r2SCAN meta-GGA run on D019 Ti3In (P63/mmc, hexagonal), [1-100] axis strained uniaxially by -0.5% finished: a-axis length = 5.884 Å, cell parameter along the c axis = 4.778 Å, D_calc = 5.969 g/cm³, ⟨dNN⟩ = 2.924 Å, minimum first-shell coordination distance d_min of In = 2.938 Å, longest In–X distance (X = first-shell neighbor) = 2.958 Å [measured: unstrained Ti3In (D0_19 (Ni3Sn type), P63/mmc): a = 5.89 Å (298 K, X-ray diffraction)]
r2SCAN meta-GGA run on Ba2FeCu3Ga10 (Cm), at 10 GPa finished: a-axis length = 10.45 Å, lattice parameter b = 6.903 Å, cell parameter along the c axis = 7.959 Å, D_calc = 7.610 g/cm³, ⟨dNN⟩ = 2.451 Å, minimum first-shell coordination distance d_min of Cu = 2.297 Å
HSE06+D3 run on CH7N7O4 (Pc, monoclinic) finished: a-axis length = 3.481 Å, lattice parameter b = 7.278 Å, cell parameter along the c axis = 13.75 Å, D_calc = 1.731 g/cm³, ⟨dNN⟩ = 1.114 Å, conventional unit-cell parameter β = 94.19 ° [measured: a = 3.599 Å (single crystal, 293 K, single-crystal X-ray diffraction, on the paper's own axes)]
DFT (PBEsol) run on tetramanganese nitride (Pm-3m, cubic), [111] axis strained uniaxially by -1.6% (remark: doubtful) finished: a-axis length = 3.681 Å, D_calc = 7.787 g/cm³, ⟨dNN⟩ = 1.989 Å, minimum first-shell coordination distance d_min of Mn = 1.840 Å, longest Mn–X distance (X = first-shell neighbor) = 2.620 Å, mean transverse strain ε_trans = 0.448 % [measured: unstrained Mn4N (Pm-3m): density = 6.789 g/cm³ (X-ray density); unstrained Mn4N (ε, cubic perovskite type, Pm-3m): a = 3.868 Å (powder, Debye-Scherrer X-ray diffraction)]
r2SCAN meta-GGA run on HfZr6N7 (R-3m, rhombohedral) finished: a-axis length = 3.232 Å, cell parameter along the c axis = 55.65 Å, D_calc = 8.151 g/cm³, ⟨dNN⟩ = 2.280 Å, minimum first-shell coordination distance d_min of Hf = 2.247 Å, longest Hf–X distance (X = first-shell neighbor) = 2.247 Å
r2SCAN+rVV10 run on Ge3Bi2Se6 (R3m, rhombohedral), pressure: 0.5 GPa finished: a-axis length = 3.959 Å, cell parameter along the c axis = 61.41 Å, D_calc = 6.632 g/cm³, ⟨dNN⟩ = 2.737 Å, minimum first-shell coordination distance d_min of Se = 2.609 Å, longest Se–X distance (X = first-shell neighbor) = 3.161 Å
r2SCAN meta-GGA run on Ba2RuFeO6 (Fm-3m, cubic), [111] axis strained uniaxially by +0.75% finished: a-axis length = 8.046 Å, D_calc = 6.729 g/cm³, ⟨dNN⟩ = 2.159 Å, minimum first-shell coordination distance d_min of Ba = 2.836 Å, longest Ba–X distance (X = first-shell neighbor) = 2.855 Å, mean transverse strain ε_trans = -0.177 %
r2SCAN meta-GGA run on chalcopyrite CuTlTe2 finished: a-axis length = 6.305 Å, cell parameter along the c axis = 12.65 Å, D_calc = 6.907 g/cm³, ⟨dNN⟩ = 2.660 Å, minimum first-shell coordination distance d_min of Te = 2.576 Å, longest Te–X distance (X = first-shell neighbor) = 2.576 Å
r2SCAN meta-GGA run on HfV2SiC4 (P3m1, trigonal), pressure: 4 GPa finished: a-axis length = 3.303 Å, cell parameter along the c axis = 10.03 Å, D_calc = 6.247 g/cm³, ⟨dNN⟩ = 1.928 Å, minimum first-shell coordination distance d_min of Si = 1.829 Å, longest Si–X distance (X = first-shell neighbor) = 1.985 Å
HSE06+D3 run on β-krypton difluoride (P42/mnm, tetragonal), pressure: 4 GPa finished: a-axis length = 4.373 Å, cell parameter along the c axis = 5.439 Å, D_calc = 3.890 g/cm³, ⟨dNN⟩ = 1.865 Å, minimum first-shell coordination distance d_min of Kr = 1.865 Å, longest Kr–X distance (X = first-shell neighbor) = 1.865 Å [measured: KrF2 (P42/mnm) at ambient pressure: a = 4.585, c = 5.827 Å (193 K); KrF2 (solid) at ambient pressure: density = 3.24 g/cm³ (tetragonal, calculated from lattice constants, X-ray)]
r2SCAN meta-GGA run on Ta2W9Mo (P-3m1, trigonal), (11-20) plane strained biaxially by +1.6% finished: a-axis length = 4.542 Å, cell parameter along the c axis = 11.26 Å, D_calc = 17.71 g/cm³, ⟨dNN⟩ = 2.744 Å, minimum first-shell coordination distance d_min of Mo = 2.739 Å, longest Mo–X distance (X = first-shell neighbor) = 2.796 Å
r2SCAN meta-GGA run on Ba2CoAgN (P4/mmm) finished: a-axis length = 5.799 Å, cell parameter along the c axis = 3.526 Å, D_calc = 6.378 g/cm³, ⟨dNN⟩ = 2.544 Å
DFT (PBEsol) run on CoCrS2Br2, free-standing 2D crystal finished: a-axis length = 3.409 Å, lattice parameter b = 9.009 Å, ⟨dNN⟩ = 2.312 Å, out-of-plane distance between the outermost atoms = 5.747 Å, minimum first-shell coordination distance d_min of S = 2.206 Å, longest S–X distance (X = first-shell neighbor) = 2.393 Å
DFT (PBEsol) run on Fe2AlB2 (Cmmm, orthorhombic), (001) plane strained biaxially by +0.8% finished: a-axis length = 2.918 Å, lattice parameter b = 11.09 Å, cell parameter along the c axis = 2.776 Å, D_calc = 5.929 g/cm³, ⟨dNN⟩ = 2.006 Å, minimum first-shell coordination distance d_min of Al = 2.285 Å [measured: Fe2AlB2 (Cmmm): a = 2.917, b = 11.033, c = 2.866 Å (single crystal, 293 K, single-crystal X-ray diffraction, on the paper's own axes)]
r2SCAN meta-GGA run on Sn8GePb7 (P-4, tetragonal), pressure: 1 GPa finished: a-axis length = 6.625 Å, cell parameter along the c axis = 13.27 Å, D_calc = 7.051 g/cm³, ⟨dNN⟩ = 2.825 Å, minimum first-shell coordination distance d_min of Pb = 2.758 Å, longest Pb–X distance (X = first-shell neighbor) = 2.955 Å
r2SCAN meta-GGA run on MgPb3SnS5 (R3m, rhombohedral) finished: a-axis length = 4.078 Å, cell parameter along the c axis = 50.81 Å, D_calc = 6.297 g/cm³, ⟨dNN⟩ = 2.866 Å